DFT results

Crystal; Symmetry; System; Functional; Remark; Mean atomic volume [A^3/atom]; observed
zinc-blende gallium nitride; #216; under biaxial strain of -1% in the (110) plane; rMS-RPBEl; -; 11.3; unstrained GaN (P63mc): volume = 11.52 Å³/atom (diffraction)
Rh2TiSc3; #99; -; LDA; -; 17.2; -
HgCdSn2Se4; C2/m; -; r2SCAN+rVV10; -; 24.9; -
ordered Sn0.4Si0.1Ge0.5; #44; under biaxial strain of -3% in the (010) plane; GFN1-xTB (tight binding); -; 26.4; -
rock-salt scandium nitride; #225; -; PET-MAD-S 1.6 (machine-learned potential); -; 11.2; volume = 10.94 Å³/atom (diffraction)
ordered Mg0.75Zn0.25S; #166; -; PBEsol; -; 17.0; -
β-W-type InNb3; -; under 6 GPa; HSE06; -; 17.9; InNb3 (Pm-3n) at ambient pressure: volume = 18.64 Å³/atom (diffraction)
Ti2Ge; #194; -; r2SCAN; -; 15.6; -
HgNaKF6; #149; -; SOGGA; -; 18.0; -
Ag4RuCuSc4; #65; -; PET-OMat-S (machine-learned potential); -; 18.2; -
copper aluminum disulfide; #156; -; LDA; -; 17.8; CuAlS2 (I-42d): volume = 18.57 Å³/atom (diffraction)
Al2GaN3; #139; -; PET-OMat-S (machine-learned potential); -; 8.9; -
AlAgSiTe4; #82; -; PBEsol; -; 29.6; -
In2LiAuO4; #187; under 4 GPa; HISS; -; 13.4; -
HfH2Se2; C2/m; -; SevenNet-0+D3(BJ) (machine-learned potential); doubtful: it relaxed to a cell whose proportions differ from the given one's by over 8%; 17.7; -
Al2In2NP3; #38; under biaxial strain of -1.5% in the (001) plane; PBEsol+D3(BJ); -; 19.3; -
BiBaSe3; #12; -; PET-OMat-S (machine-learned potential); -; 36.0; BiBaSe3 (P212121): volume = 30.14 Å³/atom (diffraction)
ordered Sn0.5Ge0.2Si0.3; #44; under biaxial strain of -2.4% in the (100) plane; LDA; -; 26.4; -
Pb2SSe; R-3m; -; PET-OMAD-S (machine-learned potential); -; 27.1; -
SnTi2PbO6; #38; under biaxial strain of +3.6% in the (001) plane; SevenNet-0 (machine-learned potential); -; 14.0; -
BiGaMg2O6; #146; -; PBEsol; -; 11.0; -
Al2B3As3Sb2; #44; under 8 GPa; HISS; -; 17.5; -
wurtzite boron phosphide; -; -; r2SCAN+D3(BJ); -; 11.5; BP (F-43m): volume = 11.77 Å³/atom (diffraction)
MgLaCo2P2; P-3m1; -; vdW-DF-C09; -; 15.4; -